Simulation summary

crystal  space group  case  functional  volume [Å³ per atom]  observed
Mg₂Cd₄Se₃Te₃  P3m1, #156  -  MACE-MPA-0+D3(BJ) (machine-learned potential)  31  -
B2 RuZr  Pm-3m, #221  -  SCAN  17  volume = 17.16 Å³/atom (diffraction)
InNbO4  P-4m2  at 2 GPa  GGA-PBEsol  11  InNbO4 (P2/c) at ambient pressure: volume = 11.96 Å³/atom (diffraction)
Co2PtCuAl2  P-4m2  -  GGA-PBEsol  15  -
NdIr₃B₂  P6/mmm, #191  -1.2% strain applied along the [11-20] axis  MACE-MPA-0 (machine-learned potential)  14  -
PbSnO3  C2/m  -  GGA-PBE  15  PbSnO3 (Fd-3m): volume = 15.39 Å³/atom (diffraction)
SrPd₂As₂  I4/mmm, #139  at a pressure of 2 GPa  GGA-PBE  20  -
CaCuO2  P4/mmm  -3% biaxial strain in the (100) plane  GGA-PBEsol  11  -
CoCuIn  P3m1, #156  -1% biaxial strain parallel to (0001)  DFT-LDA  13  -
B12GeC2  Cm  -2.4% uniaxial strain along [001]  GGA-PBEsol  8  -
galena (lead(II) sulfide)  Fm-3m, #225  -  rSCAN  27  volume = 26.06 Å³/atom (250 K, diffraction)
Fe7Co  P2/m  +1.6% biaxial strain in the (100) plane  MEAM (force field)  12  -
ordered CdS₀.₇₅Se₀.₂₅  Pm, #6  -  DFT-LDA  24  -
TlBiS2  R-3m  -1.2% uniaxial strain along [11-20]  PET-OMat-S (machine-learned potential)  28  unstrained TlBiS2 (R-3m): volume = 26.59 Å³/atom (295 K, diffraction)
Hf₂TiVN₄  P4mm, #99  at a pressure of 4 GPa  CHGNet 0.3.0 (machine-learned potential)  10  -
SiPb  P6₃mc, #186  at a pressure of 2 GPa  r2SCAN meta-GGA  29  -
ordered Pd₂Ge₀.₇₅Si₀.₂₅  Pmm2, #25  -  r2SCAN meta-GGA  15  -
RbScO₂  P6₃/mmc, #194  -3% biaxial strain parallel to (0001)  r2SCAN meta-GGA  14  unstrained RbScO2 (P63/mmc): volume = 14.63 Å³/atom (diffraction)
rock-salt AgBr  Fm-3m  at 1.5 GPa  GGA-PBE  24  AgBr (Fm-3m) at ambient pressure: volume = 24.04 Å³/atom (diffraction)
GaAl5As6  Pmm2  -1.5% biaxial strain in the (001) plane  GGA-PBE  23  -
ordered PdCuIn₀.₅Ga₀.₅  P-6m2, #187  -  GGA-PBE  15  -
Zn₃TlPAs₂  P-6m2, #187  -0.5% biaxial strain parallel to (0001)  PET-OMat-S (machine-learned potential)  22  -
AgSn3  Cmmm  -  r2SCAN meta-GGA  25  -
L12 YPd₃  Pm-3m, #221  -  PET-OMat-S (machine-learned potential)  18  volume = 16.74 Å³/atom (diffraction)